DFT results

monoclinic Ba2La2O5 (space group P21/c), (001) plane strained biaxially by +1.5% | r²SCAN | longest La bond length in the first coordination shell 2.657 Å | ε⊥ (normal to the (001) plane) -1.284 %
orthorhombic Ga5N2P2As (space group C2221) | PET-OMat-S+D3(BJ) (machine-learned potential) | bulk modulus B0 101 GPa
tetragonal Y2PdMn3In4 (space group P-4m2) | PET-OMat-S (machine-learned potential) | volume 22.1 Å³/atom
Ba2CdOsO6 (space group Fm-3m) | AM05 | density of states within about 0.2 eV of the Fermi energy 0.515 states/eV per atom | spin polarization near the Fermi level 91.31 % | largest local magnetic moment (spin contribution) 1.263 μB
rhombohedral NaZnF3 (space group R3c) | GGA-PBEsol | bulk modulus B0 79 GPa [experimental value: NaZnF3 (Pnma): bulk modulus 64.98 GPa (powder, synchrotron X-ray diffraction in a diamond anvil cell)]
rhombohedral Mg2CoZn3 (space group R-3m), +2.4% shear, axes [11-20] and [1-100] | HISS | theoretical band gap Eg 0.00 eV
triclinic Sc2SnTeSe4 (space group P1) | GGA-PBEsol (remark: doubtful) | electron band mass 0.75 m0
MgCd3S3Se (space group Pmmm), +1.5% biaxial strain in the (100) plane | r²SCAN | volume 20.8 Å³/atom
triclinic C48H26N20 (space group P-1), at 4.5 GPa | HSE06+D3(BJ) (remark: doubtful: the gap is so narrow that the bands may be crossed or inverted) | theoretical minimum direct band gap 0.253 eV
trigonal Ti3STe5 (space group P3m1), (0001) plane strained biaxially by +1% | HSE06+D3(BJ) | density of states within about 0.2 eV of the Fermi energy 0.218 states/eV per atom
cubic HgSe2 (space group Fm-3m), cell parameters taken from ZnSe2 | r²SCAN | mean nearest-neighbour (NN) spacing 2.751 Å | ⟨dNN⟩ (Hg site, 8-fold coordination) 2.751 Å
monoclinic In5AlP4Sb2 (space group Cm), under uniaxial strain of +1% in the [010] direction | HSE | theoretical minimum direct band gap 0.490 eV
orthorhombic AuS2Cl (space group C2221) | r2SCAN+D3(BJ) (remark: doubtful: two programs disagree under rev-vdW-DF2) | directional harmonic mean hole mass ⟨1/mh*⟩⁻¹ 0.777 m0
C2Cl4N3P (space group Cmcm), at 2 GPa | GW (G0W0 from PBEsol) | theoretical band gap Eg 5.65 eV
monoclinic MgLa2FeO6 (space group C2/m), at 6 GPa | GGA-PBEsol | density of states within about 0.2 eV of the Fermi energy 0.509 states/eV per atom | spin polarization near the Fermi level -100 % | largest local magnetic moment (spin contribution) 1.645 μB
cubic Na3SbTe4 (space group I-43m) | GGA-PBEsol | ΔEf -0.48 eV atom⁻¹